DFT results

formula, space group, case, method, remark, result, experiment
Li₄OBr₂, "I4/mmm, tetragonal", -, DFT-PBEsol, -, computed widest gap near the Fermi level 4.551 eV; computed gap between filled and empty levels 4.551 eV, -
MgZnSe₂, "Cm, monoclinic", "+0.8% biaxial epitaxial strain on (101̄0), i.e. {211} referred to the cubic parent cell", DD-r2SCANH, -, computed widest gap near the Fermi level 3.356 eV; computed gap between filled and empty levels 3.356 eV, -
Ag₂ZnSiS₄, "Pc, monoclinic", "substitutional antimony impurity at the silicon site, 1 out of 4", PBEsol+D3(BJ), -, computed widest gap near the Fermi level 0.779 eV; computed gap between filled and empty levels 0.000 eV, "undoped Ag2ZnSiS4 (Pc): optical gap 3.28 eV (at an unstated temperature, by diffuse reflectance spectroscopy)"
Ga₃AlP₄, "I2₁2₁2₁, orthorhombic", "substitutional antimony impurity at the phosphorus site (next to 1 Al and 3 Ga), 1 out of 16", mBEEF, -, computed widest gap near the Fermi level 1.828 eV; computed gap between filled and empty levels 1.828 eV, -
Mg₂Hg₃Zn₂Te₇, "Cm, monoclinic", "substitutional antimony impurity at the tellurium site (site 5 of 7), dopant: Sb, 14.3%", DFT-HSE06, -, computed widest gap near the Fermi level 0.292 eV; computed gap between filled and empty levels 0.000 eV, -
LiLa2FeO6, R-3, "Cu substituting for Fe, 1 in 4", DFT-HSE06, not the ground state, computed widest gap near the Fermi level 1.729 eV; computed gap between filled and empty levels 1.729 eV; net spin moment of the cell 9 μB; largest spin moment on one atom 2.787 μB, -
Sr₂TeI₂, "P3̄m1, trigonal", "substitutional antimony impurity at the tellurium site, 1 out of 7", r2SCAN+D3(BJ), -, computed widest gap near the Fermi level 2.395 eV; computed gap between filled and empty levels 0.000 eV, -
PtS, "P4₂/m, tetragonal", "substitutional scandium impurity at the platinum site (site 2 of 3), 1 out of 16", DFT-HSE06, -, computed widest gap near the Fermi level 1.071 eV; computed gap between filled and empty levels 0.000 eV, "PtS (tetragonal, B17, P42/mmc): band gap 0.64 eV (polycrystal, thermal gap, p-type)"